Calculated properties

Within r2SCAN, Ru<sub>3</sub>Ge<sub>2</sub> (space group No. 213) is found to have a V/N of 14.2 A^3/atom.
Within r2SCAN+U, Mo<sub>4</sub>Cr<sub>2</sub>O<sub>9</sub> (space group No. 165) is found to have a V/N of 11.2 A^3/atom.
Sn<sub>2</sub>ZnSb<sub>2</sub> (space group No. 12) was studied in r2SCAN+rVV10, where its V/N equals 31.9 A^3/atom.
Within r2SCAN, GeBO<sub>3</sub> (space group No. 5) is found to have a V/N of 15.5 A^3/atom.
RuAg<sub>3</sub>Cl<sub>6</sub> (space group No. 166) was studied in r2SCAN+rVV10, where its V/N equals 24.9 A^3/atom.
Within r2SCAN+rVV10, Ge<sub>2</sub>MoO<sub>7</sub> (space group No. 65) is found to have a V/N of 11.4 A^3/atom.
CsRbNiIrO6 (space group R-3m) was studied in r2SCAN, where its V/N equals 14.3 A^3/atom.
Within r2SCAN, Hf<sub>3</sub>YN<sub>3</sub> (space group No. 214) is found to have a V/N of 14.1 A^3/atom.
Within r2SCAN, IrSnS<sub>4</sub> (space group No. 57) is found to have a V/N of 22.0 A^3/atom.
Within r2SCAN, WNbSrO<sub>6</sub> (space group No. 2) is found to have a V/N of 13.0 A^3/atom.
Within r2SCAN+rVV10, Bi2Te3 (space group C2/m) (no spin) is found to have a V/N of 35.2 A^3/atom. Experimentally, Bi2Te3 (R-3m) has a volume of 33.87 Å³/atom (diffraction).
VNi<sub>3</sub>O<sub>5</sub> (space group No. 12) was studied in r2SCAN+U, where its V/N equals 9.9 A^3/atom.
Within r2SCAN, CoGe<sub>7</sub> (space group No. 164) is found to have a V/N of 19.6 A^3/atom.
AlAgGe<sub>2</sub>As<sub>4</sub> (space group No. 82) was studied in r2SCAN, where its V/N equals 23.5 A^3/atom.
Within r2SCAN+U, In<sub>2</sub>NiGeO<sub>6</sub> (space group No. 146) is found to have a V/N of 11.1 A^3/atom.
Ga2Sn2O3 (space group P1) was studied in r2SCAN+rVV10, where its V/N equals 15.2 A^3/atom.
Within r2SCAN, Al<sub>2</sub>Si (space group No. 63) is found to have a V/N of 17.2 A^3/atom.
IrAu<sub>2</sub>Pt<sub>2</sub>O<sub>5</sub> (space group No. 10) was studied in r2SCAN, where its V/N equals 12.6 A^3/atom.
Ga<sub>4</sub>PdCr<sub>6</sub> (space group No. 123) was studied in PBEsol, where its V/N equals 12.6 A^3/atom.
Within r2SCAN+rVV10, OsSe<sub>6</sub> (space group No. 2) is found to have a V/N of 22.1 A^3/atom.
PdNiCo<sub>8</sub> (space group No. 83) was studied in r2SCAN, where its V/N equals 11.4 A^3/atom.
In<sub>2</sub>FeSe<sub>3</sub>S (space group No. 2) was studied in r2SCAN+rVV10, where its V/N equals 24.2 A^3/atom.
Within r2SCAN, GaZnYO<sub>4</sub> (space group No. 8) is found to have a V/N of 12.3 A^3/atom.
Within r2SCAN, VZrGe<sub>2</sub> (space group No. 164) is found to have a V/N of 18.8 A^3/atom.
Within r2SCAN+rVV10, WIn<sub>4</sub>O<sub>5</sub> (space group No. 14) is found to have a V/N of 16.8 A^3/atom.
Within r2SCAN+rVV10, CuSb (space group No. 194) is found to have a V/N of 19.0 A^3/atom.
ThFeCH (space group Pmmm) was studied in r2SCAN, where its V/N equals 13.2 A^3/atom.
MoSc<sub>2</sub>N (space group No. 166) was studied in r2SCAN, where its V/N equals 15.2 A^3/atom.
β-niobium oxyphosphate (space group No. 62) was studied in r2SCAN, where its V/N equals 14.6 A^3/atom. Measurements on it find a volume of 14.25 Å³/atom (diffraction).
Within r2SCAN, RhLaSb (space group No. 62) is found to have a V/N of 23.5 A^3/atom.
Within r2SCAN, PtZn<sub>3</sub>O<sub>5</sub> (space group No. 2) is found to have a V/N of 12.6 A^3/atom.
Rh<sub>3</sub>CoSr<sub>6</sub> (space group No. 193) was studied in r2SCAN, where its V/N equals 36.1 A^3/atom.